Crystal, Space group, Case, Functional, Remark, Result, lab value
RbGaAsH, P6_3mc, -, HSE06, -, volume 23 Å³ per atom, -
Cu3AsSe4, P-43m, -, PBEsol, -, volume 21 Å³ per atom, -
Sc3BiSe2, Immm, -, r2SCAN, -, volume 23 Å³ per atom, -
Rb2K2AgAuP2, Pm, 2/2 superlattice, HSE06, -, volume 30 Å³ per atom, -
La2Pd2Cu, Cmmm, -, r2SCAN, -, volume 23 Å³ per atom, -
Ta2MoFe, P4/mmm, -, WC, -, density of states within about 0.4 eV of the Fermi level 0.714 states/eV per atom; spin polarisation near the Fermi level 15.05 %; largest spin moment on one atom 0.826 μB, -
LaBr2I, P21/m, -, MACE-MPA-0 (machine-learned potential), -, shear modulus (Hill average) 11.49 GPa; Young's modulus (Hill average) 29.02 GPa; Poisson's ratio (Hill average) 0.263; longitudinal speed of sound in a polycrystal 2.661 km/s; transverse speed of sound in a polycrystal 1.509 km/s; elastic Debye temperature 152.7 K, -
Co2Cu3Pd3, Pmmn, 2/2 superlattice, HISS, -, magnetic moment 0.6 μB per atom, -
BaCa2Zn2In2, R-3m, -, PBEsol, -, volume 29 Å³ per atom, -
Y2SnGe, Amm2, 1 + 1 superlattice, r2SCAN, -, mean distance from Ge to its 9 nearest neighbours 3.075 Å, -
Rb2MnBr2Cl2, Cmm2, 2 + 2 superlattice, PBEsol, not the ground state, mean distance from Cl to its nearest neighbour 2.483 Å, -
CrMoP2, P-6m2, 2/2 superlattice, MACE-MPA-0 (machine-learned potential), -, volume 13 Å³ per atom, -
Nb2Mo2C3, R-3m, 2/2 superlattice, LDA, -, calculated band gap 0.0 eV, -
Ni2AsSe2, -, "isolated sheet, 180°-twisted bilayer, Se-on-Se stacking", r2SCAN+D3(BJ), -, work function 5.4 eV, -
CsKBa2Sb2, P-6m2, 2 + 2 superlattice, PBEsol, -, formation energy -0.8 eV per atom, -
AgIn2, P63/mmc, -, PET-OMAD-S (machine-learned potential), -, volume 22 Å³ per atom, AgIn2 (I4/mcm): volume 22.17 Å³/atom (diffraction)